First-principles data

According to DFT-PBE, ordered In0.25Ga0.75N (#156) has a lattice constant a of 3.303 Å, a lattice constant c of 10.83 Å, a density of 6.165 g/cm³ and a mean distance to the nearest neighbour of 1.985 Å.

Experimentally, CdBiO2Cl (P21/m) has a = 7.588, b = 4.14, c = 6.059 Å (293 K, powder X-ray diffraction, on the paper's own axes). At the PBE+D3(BJ) level, CdBiO2Cl (#11) shows a lattice constant a of 6.092 Å, a lattice constant b of 4.198 Å, a lattice constant c of 7.605 Å, a density of 6.759 g/cm³, a mean distance to the nearest neighbour of 2.260 Å and a β of the conventional cell of 100.8 °.

According to rVV10, ScGe2SbTe5 (P3m1) has a lattice constant a of 4.284 Å, a lattice constant c of 17.28 Å, a density of 5.744 g/cm³, a mean distance to the nearest neighbour of 2.963 Å, a shortest distance from Te to its first shell of neighbours of 2.924 Å and a longest distance from Te to its first shell of neighbours of 3.181 Å.

At the DFT-PBEsol level, GaAlNP (#156) (+3% uniaxial strain along [0001]) shows a lattice constant a of 3.437 Å, a lattice constant c of 5.982 Å, a density of 3.844 g/cm³, a mean distance to the nearest neighbour of 2.075 Å, a shortest distance from Al to its first shell of neighbours of 2.043 Å and a longest distance from Al to its first shell of neighbours of 2.043 Å.

At the PBE+D3(BJ) level, Ga3SeS2 (#12) (+0.8% biaxial strain in the (010) plane) shows a lattice constant a of 19.15 Å, a lattice constant b of 3.653 Å, a lattice constant c of 8.132 Å, a density of 4.256 g/cm³, a mean distance to the nearest neighbour of 2.373 Å and a shortest distance from S to its first shell of neighbours of 2.353 Å.

Experimentally, AlF3 (R-3c) at ambient pressure has a = 4.931, c = 12.446 Å (diffraction) and a density of 3.07 g/cm³ (288 to 298 K). According to DFT-PBE, rhombohedral aluminium trifluoride (at 2 GPa) has a lattice constant a of 4.921 Å, a lattice constant c of 12.58 Å, a density of 3.171 g/cm³, a mean distance to the nearest neighbour of 1.817 Å, a shortest distance from Al to its first shell of neighbours of 1.817 Å and a longest distance from Al to its first shell of neighbours of 1.817 Å.

Experimentally, SrZn2Sb2 (P-3m1) has a = 4.503, c = 7.721 Å (polycrystal). At the DFT-PBEsol level, SrZn2Sb2 (#164) shows a lattice constant a of 4.470 Å, a lattice constant c of 7.607 Å, a density of 5.827 g/cm³, a mean distance to the nearest neighbour of 2.804 Å, a shortest distance from Zn to its first shell of neighbours of 2.680 Å and a longest distance from Zn to its first shell of neighbours of 2.766 Å.

At the PBE+D3(BJ) level, NbW2MoSe8 (#25) (-2.4% uniaxial strain along [001]) shows a lattice constant a of 3.333 Å, a lattice constant b of 12.66 Å, a lattice constant c of 5.604 Å, a density of 8.341 g/cm³, a mean distance to the nearest neighbour of 2.526 Å and a shortest distance from W to its first shell of neighbours of 2.516 Å.

According to DFT (LDA), ordered Cd0.5Zn0.5S0.5Se0.5 (#156) (-1.2% uniaxial strain along [0001]) has a lattice constant a of 4.016 Å, a lattice constant c of 19.55 Å, a density of 5.269 g/cm³, a mean distance to the nearest neighbour of 2.397 Å, a shortest distance from Zn to its first shell of neighbours of 2.287 Å and a longest distance from Zn to its first shell of neighbours of 2.439 Å.

According to DFT-PBEsol, Co2ZrSi2 (I4/mmm) (+1.5% biaxial strain in the (001) plane) has a lattice constant a of 3.759 Å, a lattice constant c of 9.473 Å, a density of 6.583 g/cm³, a mean distance to the nearest neighbour of 2.364 Å, a shortest distance from Co to its first shell of neighbours of 2.229 Å and a longest distance from Co to its first shell of neighbours of 2.229 Å.

At the DFT-PBEsol level, PbZrO2Se (#123) (at 6 GPa) shows a lattice constant a of 4.091 Å, a lattice constant c of 5.274 Å, a density of 7.704 g/cm³, a mean distance to the nearest neighbour of 2.333 Å, a shortest distance from Pb to its first shell of neighbours of 2.892 Å and a longest distance from Pb to its first shell of neighbours of 2.892 Å.

At the DFT-PBE level, ordered Ge0.75Si0.25 (#166) (+1.5% biaxial strain in the (0001) plane) shows a lattice constant a of 4.077 Å, a lattice constant c of 39.13 Å, a density of 4.351 g/cm³, a mean distance to the nearest neighbour of 2.457 Å, a shortest distance from Si to its first shell of neighbours of 2.365 Å and a longest distance from Si to its first shell of neighbours of 2.476 Å.

At the DFT-PBEsol level, Cd3Zn3STe5 (Cm) (-1% biaxial strain in the (001) plane) shows a lattice constant a of 22.41 Å, a lattice constant b of 4.279 Å, a lattice constant c of 7.223 Å, a density of 5.771 g/cm³, a mean distance to the nearest neighbour of 2.580 Å and a shortest distance from S to its first shell of neighbours of 2.432 Å.

At the DFT-r2SCAN level, ordered W0.4Mo0.6 (#12) (+2% uniaxial strain along [001]) shows a lattice constant a of 12.96 Å, a lattice constant b of 4.441 Å, a lattice constant c of 2.796 Å, a density of 13.67 g/cm³, a mean distance to the nearest neighbour of 2.728 Å and a shortest distance from Mo to its first shell of neighbours of 2.726 Å.

At the PBE+D3(BJ) level, WMoS2Te2 (Pm) shows a lattice constant a of 6.008 Å, a lattice constant b of 3.277 Å, a lattice constant c of 13.04 Å, a density of 7.757 g/cm³, a mean distance to the nearest neighbour of 2.520 Å and a β of the conventional cell of 92.19 °.

At the DFT-PBE level, ScGaAlN3 (#107) (-3% uniaxial strain along [110]) shows a lattice constant a of 3.044 Å, a lattice constant c of 12.88 Å, a density of 5.116 g/cm³, a mean distance to the nearest neighbour of 2.047 Å, a shortest distance from Sc to its first shell of neighbours of 2.114 Å and a longest distance from Sc to its first shell of neighbours of 2.242 Å.